Calculations on antifluorite Be₂C with DFT (r2SCAN) yield a bulk modulus K of 207 GPa.
Calculations on SrMg₂H₆ [P-31m, No. 162] with DFT (PBEsol) yield a bulk modulus K of 38 GPa.
Calculations on Cs₄CuAg₃O₄ [Fmm2, No. 42] with DFT (r2SCAN) yield a bulk modulus K of 25 GPa.
Calculations on BaLaPSe [R3m, No. 160] with hybrid DFT (HSE06) yield a bulk modulus K of 54 GPa.
With PET-OMat-S (machine-learned potential), we obtain for Sb₃AsAg₄Se₈ [R-3m, No. 166] a bulk modulus K of 58 GPa.
With MACE-MPA-0 (machine-learned potential), we obtain for Ba5Ag [P4/mmm] a bulk modulus K of 12 GPa.
With DFT (PBEsol), we obtain for NbCoNi₃Ag [R3m, No. 160] a bulk modulus K of 227 GPa.
With DFT (PBEsol), we obtain for La2Si2O7 [P43212] a bulk modulus K of 123 GPa.
With DFT (PBEsol), we obtain for Y3Cu4Si2 [C2/m] a bulk modulus K of 98 GPa.
With DFT (PBEsol), we obtain for Cs2AuAs [Cmcm] a bulk modulus K of 18 GPa.
When BN (F-43m) is measured, the bulk modulus is 377 GPa (synchrotron powder diffraction in a diamond anvil cell to 66 GPa). Calculations on BN [P-6m2, No. 187] with rev-vdW-DF2 yield a bulk modulus K of 140 GPa.
With DFT (r2SCAN), we obtain for Mg₅Zr₄ [I4/mmm, No. 139] a bulk modulus K of 61 GPa.
With PET-OMat-S (machine-learned potential), we obtain for ordered Ta₀.₇₅Nb₀.₂₅AsSe [C2, No. 5] a bulk modulus K of 109 GPa.
Calculations on La₃Pt₃InSn₂ [Amm2, No. 38] with DFT (r2SCAN) yield a bulk modulus K of 99 GPa.
With PET-MAD-S 1.6 (machine-learned potential), we obtain for AgSn4 [P4/nbm] a bulk modulus K of 50 GPa.
Calculations on ordered Mg₀.₄Zn₀.₆S [C2, No. 5] with hybrid DFT (HSE06) yield a bulk modulus K of 68 GPa.
Calculations on ordered W₁.₅Mo₁.₅CrN₄ [P3m1, No. 156] with DFT (r2SCAN) yield a bulk modulus K of 373 GPa.
Calculations on CaLa₃Rh₄Sn₈ [Cm, No. 8] with PET-OMat-S (machine-learned potential) yield a bulk modulus K of 69 GPa.
With DFT (PBEsol), we obtain for Pt8CuAg [P4/m] a bulk modulus K of 255 GPa.
Calculations on Ba₂Cu₃NiP₈ [P-4m2, No. 115] with PET-OMat-S (machine-learned potential) yield a bulk modulus K of 85 GPa.
With EAM (force field), we obtain for ZrAuCu₃Ni [R3m, No. 160] a bulk modulus K of 149 GPa.
Calculations on Co₃Sn₄ [R-3m, No. 166] with DFT (PBEsol) yield a bulk modulus K of 123 GPa.
Calculations on PdNi₂B [Cmcm, No. 63] with PET-OMat-S (machine-learned potential) yield a bulk modulus K of 200 GPa.
With DFT (PBEsol), we obtain for Cd₂HgSeTe₂ [Cm, No. 8] a bulk modulus K of 44 GPa.
With SevenNet-0 (machine-learned potential), we obtain for Sc2ZrPd [P4/mmm] (remark: doubtful: it relaxed to a cell whose proportions differ from the given one's by over 8%) a bulk modulus K of 72 GPa.
With DFT (PBEsol), we obtain for CsPtF₆ [R-3m, No. 166] a bulk modulus K of 13 GPa.
With PET-OMat-S (machine-learned potential), we obtain for ordered Zr₀.₈Ti₀.₂N [R-3m, No. 166] a bulk modulus K of 240 GPa.
With rVV10, we obtain for CoTeBr [R3m] a bulk modulus K of 36 GPa.
With DFT (PBEsol), we obtain for μ-Ta₆Ni₇ a bulk modulus K of 238 GPa.
With PET-OMat-S (machine-learned potential), we obtain for Y₃Au₅ [P-62m, No. 189] a bulk modulus K of 88 GPa.
Calculations on ordered ZnSi₀.₇₅Ge₀.₂₅O₃ [R3, No. 146] with rigid-ion Morse (force field) yield a bulk modulus K of 221 GPa.
Calculations on Co₂C [Pnnm, No. 58] with MACE-MPA-0 (machine-learned potential) yield a bulk modulus K of 167 GPa.